CuMgO₂ [Cmme] by HSE06 -> volume 9.5 Å³ per atom
Au₂Ag₂La [Immm] by vdW-DF-C09 -> volume 21.0 Å³ per atom
Al₂CoRu [Cmmm] by MACE-MPA-0 (machine-learned potential) -> volume 12.7 Å³ per atom
Mg₂Ni₃W [P4/mmm] by SevenNet-0 (machine-learned potential) (remark: doubtful: it relaxed to a cell whose proportions differ from the given one's by over 8%) -> volume 14.1 Å³ per atom
TiSb2 [P4/nmm] by PET-OMAD-S (machine-learned potential) -> volume 21.8 Å³ per atom [lab value: TiSb2 (I4/mcm): volume = 21.42 Å³/atom (293 K, diffraction)]
BaCaGe2O6 [Fm-3m] by HSE12 -> volume 11.1 Å³ per atom
AuNa₃Se₂ [R3̄c] by MS-B86bl -> volume 27.3 Å³ per atom
1T-VS₂ by LDA -> volume 15.5 Å³ per atom
CaPbTe2 [R-3m] by MS1 -> volume 34.1 Å³ per atom
La₆As₂Se₃S [C2] by HSE06 -> volume 28.1 Å³ per atom
Hf2CuNi3Al2 [P-4m2] by r2SCAN-L -> volume 14.1 Å³ per atom
PbHfO₄ [Pmmm] by PET-OMat-S (machine-learned potential) -> volume 13.7 Å³ per atom